Computed values

## Li2TaNbO6 (#5), -1.5% (001) biaxial strain
MACE-MPA-0 (machine-learned potential) results
atomic volume: 12.2 Å³/atom

## ZnTe (zinc telluride)
RPBE results
atomic volume: 30.6 Å³/atom
experiment: volume 28.22 Å³/atom (diffraction)

## mu-Nb6Co7
PBEsol results
DOS within ~0.4 eV of EF: 1.264 states/eV per atom
spin polarization near EF: -2.26 %
maximum local spin moment: 0.603 Bohr magnetons

## YInN2 (#166)
PET-OMAD-S (machine-learned potential) results
remark: without LO-TO splitting
highest Γ-point phonon frequency: 547 cm^-1

## YSc2N3 (#164)
r2SCAN results
relative energy vs. P2/m ordering: -17.29 meV per atom

## Mo2Se3Te (#164)
r2SCAN results
orientationally averaged effective hole mass (harmonic average): 1.456 m₀

## MgSiN2 (magnesium silicon nitride) (#156)
RPBE results
atomic volume: 11.4 Å³/atom

## Ga3N2As (#44)
PBE+D4 results
formation energy per atom: -0.29 eV atom⁻¹

## Ga6Se7 (#11)
r2SCAN results
remark: doubtful: it includes the strain energy of another functional's geometry
formation energy per atom: -0.49 eV atom⁻¹

## Y2Ga3AlN6 (#156)
PBEsol results
density: 6.351 g/cm3
mean nearest-neighbour (NN) spacing: 2.181 Å
length of lattice vector a: 3.157 Å
unit cell dimension c: 15.09 Å
mean distance d_avg of the 6 nearest atoms from the Y site: 2.320 Å

## Cd4Hg2SSe5 (P3m1), +1% uniaxial strain along [0001]
LDA results
energy relative to the unstrained structure: 0.512 meV per atom
longitudinal stress in uniaxial tension (+) or compression (−): 0.668 GPa

## Cs2LiYCl6 (Fm-3m), at 4 GPa
PBEsol results
length of lattice vector a: 9.949 Å
density: 3.874 g/cm3
mean nearest-neighbour (NN) spacing: 2.652 Å
mean distance d_avg of the 6 nearest atoms from the Y site: 2.556 Å
experiment: Cs2LiYCl6 (Fm-3m) at ambient pressure: density 3.31 g/cm³; Cs2LiYCl6 (elpasolite (cubic K2NaAlF6 type), Fm-3m) at ambient pressure: a = 10.479 Å (powder X-ray diffraction)

## Li2SrSnS4 (#121), pressurized to 1 GPa
PBE+D3 results
computed Eg^dir: 2.507 eV
experiment: Li2SrSnS4 (tetragonal, I-42m) at ambient pressure: band gap 3.1 eV

## TaW (#67)
optB88-vdW results
computed energy gap: 0.00 eV

## Ba3RuMn2O9 (#8)
PBE+U results
maximum local spin moment: 3.730 Bohr magnetons

## AgCuAl3 (#8), +1.6% axial strain in the [100] direction
r2SCAN results
largest Cu–ligand distance in the first coordination shell: 2.936 Å
average transverse strain: -0.673 %

## HfZrN2Br2, two-dimensional (2D) nanosheet, uniaxially strained in-plane by +1.5%, normal to a shortest lattice vector
PBE results
CBM depth below vacuum: 4.31 eV

## ZrNbCN (#123), -1.5% axial strain in the [001] direction
CHGNet 0.3.0 (machine-learned potential) results
energy relative to the unstrained structure: 2.124 meV per atom
longitudinal stress in uniaxial tension (+) or compression (−): -4.357 GPa

## PdTe2 (P-3m1), +3.6% biaxial strain in the (0001) plane
PBE results
atomic volume: 26.9 Å³/atom
experiment: unstrained PdTe2 (P-3m1): volume 23.90 Å³/atom (113 K, diffraction)

## CdHgZnS3 (#156)
PBEsol results
electron band mass: 0.06 m₀

## InGa3Al2P6 (#8)
MACE-MPA-0 (machine-learned potential) results
Hill shear modulus: 40.61 GPa
Young's modulus (Voigt–Reuss–Hill average): 104.7 GPa

## Ga4P (#215)
rev-vdW-DF2 results
length of lattice vector a: 4.693 Å
density: 4.979 g/cm3
mean nearest-neighbour (NN) spacing: 2.419 Å

## CrPtTe4 (#10)
r2SCAN results
net magnetization: 0.46 μ_B/atom

## InSc2N3 (#164), in the unit cell of YSc2N3
HSE06 results
computed energy gap: 2.11 eV

## NbWMoS6 (#8), -3% (010) biaxial strain
r²SCAN+D3(BJ) results
atomic volume: 17.3 Å³/atom

## LaAlSi (#109)
r²SCAN+D3(BJ) results
remark: doubtful: it includes the strain energy of another functional's geometry
formation energy per atom: -0.76 eV atom⁻¹

## Pb2Si6CGe7 (#156)
PBEsol results
DOS within ~0.4 eV of EF: 0.212 states/eV per atom

## cubic barium metatitanate, +0.5% axial strain in the [110] direction
vdW-DF-C09 results
energy relative to the unstrained structure: 0.303 meV per atom
longitudinal stress in uniaxial tension (+) or compression (−): 1.516 GPa

## Cu3Fe3SSe5 (P3m1)
rev-vdW-DF2 results
atomic volume: 19.2 Å³/atom

## alpha-LiBi, pressurized to 4 GPa
PBEsol results
mean Fermi speed: 14.99 10⁵ m/s

## LaLuO3 (lanthanum lutetium oxide) (#156)
r2SCAN results
atomic volume: 14.6 Å³/atom

## PtNi3Si4 (#123), in the unit cell of PtNi3Ge4
LDA results
DOS within ~0.2 eV of EF: 0.476 states/eV per atom